Formula, Space group, System, Method, Remark, Result, experiment
SrAg3Ga2, P6/mmm, -, PBEsol, -, D(E) averaged from about 0.2 eV below to about 0.2 eV above EF 0.493 states/eV per atom, -
InCu5, P-3m1, on the lattice of AgCu5, TM, -, D(E) averaged from about 0.2 eV below to about 0.2 eV above EF 0.278 states/eV per atom, -
Hf3Ti3CoSeS, P-6, -1.6% biaxial strain in the (0001) plane, PBEsol, -, D(E) averaged from about 0.2 eV below to about 0.2 eV above EF 0.686 states/eV per atom; mean in-plane stress σ∥ (positive = tensile) -4.031 GPa, -
Lu2Si2Zn, "Immm, #71", -, PET-OMat-S (machine-learned potential), -, formation energy from the elements -0.61 eV/atom, -
Pb2SrTe3, "P-3m1, #164", same cell size and shape as SrSn2Te3, rVV10+SOC, -, B0 44 GPa, -
Cu3Mo4, "Fmmm, #69", uniaxially strained by +1.2% along [001], r2SCAN, -, atomic volume 14.0 Å3/atom, -
CdSe4SnZn, "I-4, #82", -, r2SCAN, -, computed band-gap energy 1.33 eV, -
Br2MoO, "C2/m, #12", at p = 2 GPa, r2SCAN+rVV10, -, atomic volume 20.4 Å3/atom, -
W2Se, C2/m, -, r2SCAN, -, D(E) averaged from about 0.4 eV below to about 0.4 eV above EF 0.550 states/eV per atom, -
C2H4N2Se2, "P21/c, #14", at p = 2 GPa, r2SCAN+D4, -, computed band-gap energy 1.88 eV, -
AsBiIn3Na2Rb, "P3m1, #156", -, PET-MAD-S 1.6 (machine-learned potential), -, formation energy from the elements -0.20 eV/atom, -
SeTeZn2, "P-4m2, #115", -, Stillinger-Weber (force field), -, atomic volume 25.6 Å3/atom, -
Cu6TaTi2, "P6/mmm, #191", at p = 4.5 GPa, r2SCAN, -, atomic volume 12.9 Å3/atom, -
Ir2Ta, Pnma, -, PBEsol, -, atomic volume 15.1 Å3/atom, -
Au8Ni3, "C2/m, #12", -, SevenNet-0 (machine-learned potential), -, formation energy from the elements 0.08 eV/atom, -
Cr3Ta2W6, "C2/m, #12", -, r2SCAN, -, mean Ta-site bond distance (CN = 14) 2.903 Å, -
B2 OSr, -, at p = 20 GPa, HSE06, -, atomic volume 13.0 Å3/atom, OSr (Fm-3m) at ambient pressure: volume = 14.99 Å³/atom (diffraction)
RbKSrCr2O8, R3m, +3% biaxial strain in the (0001) plane, HLE16, -, computed band-gap energy 2.86 eV, -
Al6As5N, "R3, #146", -, GFN1-xTB (tight binding), -, min. optical phonon freq. at Γ (imag. as negative) 45.49 cm-1, -
Ga5RuU, "P4/mmm, #123", shear strain of +2.4% between the [110] and [001] directions, PBEsol, not the ground state, D(E) averaged from about 0.2 eV below to about 0.2 eV above EF 0.836 states/eV per atom; DOS spin polarization near EF 6.55 %; maximum spin magnetic moment on a single atom 1.303 μ_B; total energy per atom referenced to zero strain 2.939 meV per atom; shear stress σs 2.231 GPa, -
Fe3Ir4V, "I4/mmm, #139", -, BLYP, not the ground state, D(E) averaged from about 0.2 eV below to about 0.2 eV above EF 1.115 states/eV per atom; DOS spin polarization near EF -17.32 %; maximum spin magnetic moment on a single atom 2.503 μ_B, -
HgSe2Zn, "Cm, #8", uniaxially strained by -1.5% along [11-20], r2SCAN, -, atomic volume 25.9 Å3/atom, -
RuV2, "I4/mmm, #139", -, r2SCAN, -, formation energy from the elements -0.38 eV/atom, -
Hf2KLaO6, "Amm2, #38", -, r2SCAN, -, average electron effective mass 0.66 m0, -
Ti5W, "Amm2, #38", -, r2SCAN, -, D(E) averaged from about 0.2 eV below to about 0.2 eV above EF 1.308 states/eV per atom, -
AgPdRhZr, "Pmmm, #47", -, PBEsol, -, D(E) averaged from about 0.2 eV below to about 0.2 eV above EF 0.210 states/eV per atom; Fermi-surface average of vF 3.921 10⁵ m/s; G_VRH 86.16 GPa; polycrystalline Young's modulus (Hill) 224.1 GPa; νH 0.300; polycrystalline P-wave velocity 5.319 km s⁻¹, -
Co2CuSi2, "R3m, #160", -, LDA, "doubtful: the average over energy may be far from the value at the Fermi level itself, and can even change the other way", D(E) averaged from about 0.2 eV below to about 0.2 eV above EF 0.562 states/eV per atom, -
Ni4Pd2WZn, "P-4m2, #115", -, MACE-MPA-0 (machine-learned potential), -, second-order elastic constant C44 95.96 GPa; νH 0.309; polycrystalline P-wave velocity 5.035 km s⁻¹; shear sound speed (polycrystalline) 2.649 km s⁻¹; θD^el 376.3 K, -
ScSi2, Cmcm, -, HSEsol, -, computed band-gap energy 0.00 eV, -
C4HfTaW2, "C2/m, #12", "biaxial ε∥ = +1.6%, (001) plane", OFR2, -, D(E) averaged from about 0.2 eV below to about 0.2 eV above EF 0.239 states/eV per atom; total energy per atom referenced to zero strain 11.51 meV per atom; mean in-plane stress σ∥ (positive = tensile) 10.79 GPa, -
Al3Co3Li3Nb2Ta, "P1, #1", -, SevenNet-0 (machine-learned potential), -, shear sound speed (polycrystalline) 2.099 km s⁻¹; θD^el 296.3 K, -
RhSn4, P3121, at 1.5 GPa, PBEsol, -, atomic volume 22.4 Å3/atom, -